Calculated properties

| Compound | Space group | Theory | Result | experiment |
|---|---|---|---|---|
| tin monophosphide (SnP) | P4/mmm | r2SCAN meta-GGA | computed band gap 0.0 eV | - |
| RbKF₂ | R3̄m | r2SCAN meta-GGA | formation energy -2.9 eV/atom | - |
| molybdenum(IV) selenide (MoSe₂) | P6̄m2 | GW (G₀W₀@r²SCAN) | computed least direct gap 1.82 eV; quasiparticle weight at valence top 0.74; quasiparticle weight at conduction bottom 0.75; computed band gap with spin-orbit coupling 1.37 eV; computed least direct gap with spin-orbit coupling 1.75 eV | MoSe2 (P63/mmc): smallest direct gap = 1.42 eV (bulk), band gap = 1.11 eV |
| strontium tin oxide (SrSnO₃) | C2/m | r2SCAN meta-GGA | electron mass (along a) 0.33 m_e; electron mass (along b) 0.35 m_e; electron mass (normal to the ab plane) 0.40 m_e | - |
| MoRh₂Al₈ | Immm | r2SCAN meta-GGA | reflectance (450 nm) 45 %; reflectance (550 nm) 44 %; reflectance (633 nm) 44 %; reflectance (650 nm) 44 % | - |
| BaCuRuF₇ | Cc | r2SCAN meta-GGA | mean Bader basin volume (Ba) 23.4 Å³; mean Bader basin volume (Cu) 9.2 Å³; mean Bader basin volume (Ru) 11.8 Å³; mean Bader basin volume (F) 12.8 Å³ | - |
| Hg₂SeS | P4̄m2 | r²SCAN+rVV10 | colour CIELAB (L*) 62; colour CIELAB (a*) -2; colour CIELAB (b*) -1; colour CIELAB (C*) 3 | - |
| FeRh₂Ir | Cmmm | r2SCAN meta-GGA | states at the Fermi level per eV per atom of its element (Fe 3d) 0.71; states at the Fermi level per eV per atom of its element (Rh 4d) 0.75; states at the Fermi level per eV per atom of its element (Ir 5d) 0.95 | - |